Simulation summary

HSE06 gives ZrAgSn (P-62m) (remark: without LO-TO splitting) a highest phonon wavenumber at q = 0 (without LO–TO splitting) of 180 cm⁻¹.

SevenNet-0+D3(BJ) (machine-learned potential) predicts that C6H6Al2F2O4 (P-1) has a Hill shear modulus of 11.93 GPa, an aggregate Young's modulus Y (VRH) of 31.31 GPa and an isotropic Poisson ratio (VRH) of 0.312.

Experimentally, Mn (I-43m) at ambient pressure has a volume of 12.21 Å³/atom (298 K, diffraction). WC predicts that manganese (Mn) (Fm$\bar{3}$m) (at 10 GPa) has a cell volume per atom of 10.1 Å3/atom.

DD-RSH-CAM gives cadmium zinc telluride (CdZnTe$_{2}$) (Fdd2) a calculated band gap of 1.91 eV.

HISS predicts that La2Hg6SiGe (Amm2) has a calculated band gap of 0.00 eV.

vdW-DF3-opt1 predicts that LaPtAu2 (C2/c) (+2.4% uniaxial strain along [100]) has a density of states N(E) averaged over approximately E$_{F}$ ± 0.2 eV of 0.423 states/eV per atom.

PBEsol gives NbAu6Ag (C2/m) a density of states N(E) averaged over approximately E$_{F}$ ± 0.2 eV of 0.444 states/eV per atom.

PBEsol gives D022 TaPd3 (I4/mmm) (at 5 GPa) a calculated band gap of 0.00 eV.

HSE06 gives SrSiCl$_{6}$ (Fm$\bar{3}$m) (in the BaSiCl$_{6}$ lattice) an effective mass of electrons of 0.47 m_e.

PET-OMat-S (machine-learned potential) gives the W-Ru-Cu compound W$_{2}$RuCu (P4/mmm) a heat of formation of 0.20 eV atom⁻¹.

PET-MAD-S 1.6 (machine-learned potential) gives AgCu$_{2}$SbS$_{4}$ (I$\bar{4}$2m) a bulk modulus of 68 GPa.

WC gives SnPTe$_{3}$ (Pm) (ordered, space group Pm, 50% unlike pairs) (remark: doubtful: it includes the strain energy of another functional's geometry) a configurational energy (P21/m ordering taken as zero) of 19.21 meV atom⁻¹.